Simulation summary

Calculations on triclinic Nb₂O₂IBr₃ [P1] with HISS yield a calculated band gap of 2.1 eV.
Calculations on monoclinic CuV₂Te₄ [C2/m] with DFT (PBEsol) yield a formation energy of -0.2 eV per atom.
With TASK, we obtain for rhombohedral NaLi₂As [R3m] a calculated smallest direct gap of 1.813 eV.
Calculations on tetragonal Sr₃Sc₂O₆ [I4/mmm] with PET-MAD-S 1.6+D3(BJ) (machine-learned potential) yield a bulk modulus of 110 GPa.
Calculations on zircon-type ScVO4 [I41/amd] (at 4 GPa) with HISS yield a calculated band gap of 5.1 eV. When ScVO4 (I41/amd) at ambient pressure is measured, the optical gap is 3.49 eV (77 K, lowest band of the luminescence excitation spectrum).
With DFT-LDA, we obtain for cubic Rb₃BiSe₄ [I-43m] a calculated smallest direct gap of 0.556 eV.
Calculations on kesterite-type CZTSe (at 4.5 GPa) with DFT (PBEsol) yield a calculated band gap of 0.0 eV. As measured, Cu2ZnSnSe4 (tetragonal (kesterite or stannite), I-4) at ambient pressure has a band gap of 0.95 eV (300 K, spectroscopic ellipsometry).
Calculations on K2MgGeSe4 [I-42m] with DFT (r2SCAN) yield an electron effective mass of 0.58 electron masses.
Calculations on rhombohedral HgGa₄Sb₄Te [R3m] (-1% uniaxial strain along [11-20]) with mBEEF yield a calculated band gap of 0.0 eV.
Calculations on monoclinic BaGa [C2/m] with PET-OMAD-S (machine-learned potential) yield a volume of 39 Å³ per atom.
With PET-OMat-S (machine-learned potential), we obtain for orthorhombic MgNiZn [Imma] a volume of 15 Å³ per atom.
Calculations on rhombohedral Cs₃SbF₆ [R3] with DFT (PBEsol) yield a formation energy of -2.6 eV per atom.
Calculations on trigonal Rb₂LiAlF₆ [P-3m1] with hybrid DFT (HSE06) yield a calculated smallest direct gap of 9.126 eV.
Calculations on tetragonal Zr₂SiAsTe₂ [P-4m2] with vdW-DF-cx (remark: doubtful: it includes the strain energy of another functional's geometry) yield a formation energy of -0.9 eV per atom.
With DFT-LDA, we obtain for orthorhombic GaAlB₂N₄ [Amm2] an electron effective mass of 0.48 electron masses.
Calculations on tetragonal Cd₂SnGeP₄ [I-4] with optB88-vdW yield a volume of 25 Å³ per atom.